Calculated properties

When Ge4SPoTe2 (Fmm2) is calculated with HSE06, the volume is 26.9 Å³/atom. When rhombohedral CuScO2 ((11-20) in-plane biaxial strain of +3%) is calculated with rigid-ion Morse (force field), the volume is 13.3 Å³/atom. When unstrained CuScO2 (R-3m) is measured, the volume is 12.75 Å³/atom (diffraction). We ran rev-vdW-DF2 on Se (#20) (under uniaxial strain of +1% in the [100] direction) and found that its volume is 28.5 Å³/atom. Experimentally, unstrained Se (P21/c) has a volume of 30.28 Å³/atom (diffraction). When Ir4Fe11Mn (#221) ((001) in-plane biaxial strain of -0.8%) is calculated with PBEsol, the volume is 12.1 Å³/atom. When BiLuLa3Sb3 (#38) ((001) in-plane biaxial strain of -0.75%) is calculated with r2SCAN, the volume is 33.6 Å³/atom. When C10H8As3O6V (#5) is calculated with r2SCAN+D3(BJ), the volume is 12.9 Å³/atom. We ran PBEsol on Ga3In2As2Sb3 (#160) ((0001) in-plane biaxial strain of +1.6%) and found that its volume is 29.2 Å³/atom. When PtVTiS6 (#8) is calculated with rev-vdW-DF2, the volume is 18.4 Å³/atom. We ran PET-OMAD-S (machine-learned potential) on Nb5BaO8 (#83) and found that its volume is 12.7 Å³/atom. When UCsF6 (#148) is calculated with SevenNet-0 (machine-learned potential), the volume is 20.9 Å³/atom. Experimentally, UCsF6 (R-3) has a volume of 19.58 Å³/atom (diffraction). We ran r2SCAN on SnNi7 (#187) (remark: doubtful) and found that its volume is 11.6 Å³/atom. When YS2 (C2/m) is calculated with r2SCAN+D3(BJ), the volume is 22.6 Å³/atom.